Simulation summary

| crystal | symmetry | system | method | remark | result | experiment |
|---|---|---|---|---|---|---|
| BaNiAs2 | Cmcm | - | r²SCAN | - | heat of formation -0.8 eV atom⁻¹ | - |
| hafnium disulphide (HfS2) | Fd-3m, #227 | - | r2SCAN+D3(BJ) | - | volume 23 Å^3/atom | - |
| MgZnCd2Te4 (magnesium zinc cadmium telluride) | Cm, #8 | biaxial ε∥ = -1.5%, (010) plane | LDA | - | elastic strain energy 3.114 meV/atom; direction-averaged in-plane stress σip (positive for tension) -1.071 GPa | - |
| Pt2Au3 intermetallic | R-3m, #166 | biaxial ε∥ = -1%, (0001) plane | r2SCAN+rVV10 | - | computed bandgap 0.0 eV | - |
| InZnTlI2Br4 | C2, #5 | - | r²SCAN | without LO-TO splitting | highest optical phonon frequency at Γ 177 1/cm | - |
| Hf2Ga intermetallic | I4/mcm, #140 | - | MACE-MPA-0 (machine-learned potential) | - | heat of formation -0.4 eV atom⁻¹ | - |
| TaMo5 intermetallic | C2/m, #12 | - | PBEsol | - | longitudinal acoustic velocity (polycrystalline average) 6.065 km s⁻¹; aggregate shear-wave velocity VS 3.213 km s⁻¹; ΘD (elastic) 427.3 K | - |
| MgLaGa2 | P4/mmm | - | MACE-MPA-0 (machine-learned potential) | - | heat of formation -0.4 eV atom⁻¹ | - |
| Ca4ZnHg3As4 (calcium zinc mercury arsenide) | P1, #1 | - | PET-MAD-S 1.6+D3(BJ) (machine-learned potential) | - | G_VRH 22.44 GPa; Young's modulus (Voigt–Reuss–Hill average) 58.55 GPa; maximum phonon frequency at Γ (simulation cell) 219.2 1/cm; mixing energy relative to CaZnAs and CaHgAs in the C2/m structure -13.54 meV/atom; ν (Hill average) 0.305; longitudinal acoustic velocity (polycrystalline average) 3.529 km s⁻¹ | - |
| Ba2Nb2O7 | C2/m | -3% uniaxial strain along [010] | GW (G0W0 from PBEsol) | - | computed lowest direct bandgap 5.731 eV | - |
| CsRb2As (cesium rubidium arsenide) | Fm-3m, #225 | lattice fixed to that of CsK2As | HSE06 | - | avg. NN distance rNN 3.607 Å; average distance from the Rb site to its 8 nearest neighbors 3.607 Å | - |
| SrPtAs2 (strontium platinum arsenide) | P2/m, #10 | - | r²SCAN | - | lowest ω_opt(Γ) (< 0 if imaginary) 84.62 1/cm | - |
| K5H4F | R-3m | +3.6% shear strain between [0001] and [11-20] | PBEsol | - | elastic strain energy 1.149 meV/atom; shear component of the stress tensor 0.484 GPa | - |
| RbCrS2 (rubidium chromium sulfide) | R3m, #160 | - | rVV10+U | - | magnetic moment per atom 0.8 μB/atom | - |
| CsCP | R3m | - | HISS+SOC | - | G_VRH 2.39 GPa; Young's modulus (Voigt–Reuss–Hill average) 6.44 GPa; maximum phonon frequency at Γ (simulation cell) 1311 1/cm; ν (Hill average) 0.348; longitudinal acoustic velocity (polycrystalline average) 2.091 km s⁻¹; aggregate shear-wave velocity VS 1.010 km s⁻¹ | - |
| SrLaGe4 | I-4m2 | - | r²SCAN | - | density of states within about 0.2 eV of the Fermi energy 0.337 states/eV per atom; isotropically averaged Drude plasma energy 3.552 eV; in-plane Drude plasma frequency 3.694 eV; c-axis Drude plasma frequency 3.249 eV; directionally averaged resistivity–mean free path product 24.31 10⁻¹⁶ Ω m²; basal-plane resistivity scaling figure of merit (ρ0λ) 23.48 10⁻¹⁶ Ω m² | - |
| Ti6Nb2VZn3 intermetallic | Cmmm, #65 | +2.4% (001) biaxial strain, out-of-plane dimension fixed | PET-OMat-S (machine-learned potential) | - | lowest ω_opt(Γ) (< 0 if imaginary) 46.46 1/cm | - |
| Ti2ZrVGe2 | P-4m2 | -1% biaxial strain in the (001) plane | HSEsol | without LO-TO splitting | highest optical phonon frequency at Γ 359 1/cm | - |
| TiVC (titanium vanadium carbide) | I41md, #109 | - | r2SCAN+SOC | - | density of states within about 0.4 eV of the Fermi energy 0.660 states/eV per atom | - |
| Al2In3Sb2As3 | R3m, #160 | under uniaxial strain of +1% in the [1-100] direction | HSE06 | - | computed lowest direct bandgap 0.184 eV; elastic strain energy 0.814 meV/atom; σ_uniaxial (tensile > 0) 0.884 GPa | - |
| BaCe2Se3 (barium cerium selenide) | P-3m1, #164 | - | optB86b-vdW | - | volume 29 Å^3/atom | - |
| TlCu3S2 (thallium copper sulfide) | P-3m1, #164 | - | r²SCAN | without LO-TO splitting | highest optical phonon frequency at Γ 433 1/cm | - |
| SnTaGe2 (tin tantalum germanide) | P3m1, #156 | - | PBEsol | - | heat of formation 0.3 eV atom⁻¹ | - |
| alpha-PbO2-type GeO2 | Pbcn | +1.5% biaxial strain in the (001) plane | r²SCAN | - | volume 9 Å^3/atom | unstrained GeO2 (P42/mnm): volume = 9.21 Å³/atom (diffraction) |
| Cs6OS2 | P-3m1, #164 | - | PBEsol | - | elastic constant C33 28.05 GPa; elastic constant C44 4.63 GPa; ν (Hill average) 0.338; longitudinal acoustic velocity (polycrystalline average) 2.449 km s⁻¹; aggregate shear-wave velocity VS 1.213 km s⁻¹; ΘD (elastic) 124.1 K | - |
| Ti3Hf intermetallic | P63/mmc, #194 | - | HISS | - | volume 19 Å^3/atom | - |
| WO3 | P-421m | -2.25% biaxial strain in the (100) plane | HISS | - | lowest ω_opt(Γ) (< 0 if imaginary) 56.30 1/cm | - |
| Ag2SiSeTe2 | Cmc21, #36 | - | BEEF-vdW | - | effective mass of electrons 0.10 m₀ | - |
| TaIrCoAl | P4mm | - | PBEsol | - | electrical resistivity at 300 K 16 μΩ·cm | - |
| Sn2Au4Se3STe2 | P1, #1 | - | HSE06 | - | computed bandgap 0.9 eV | - |
| MgYSn2 | P4/mmm | +0.75% shear strain between [001] and [110] | HSE06 | without LO-TO splitting | highest optical phonon frequency at Γ 208 1/cm | - |
| Ge9C | R3m, #160 | uniaxial ε_[0001] = +1.6%, ε⊥ = 0 | HSE06 | - | computed bandgap 0.0 eV | - |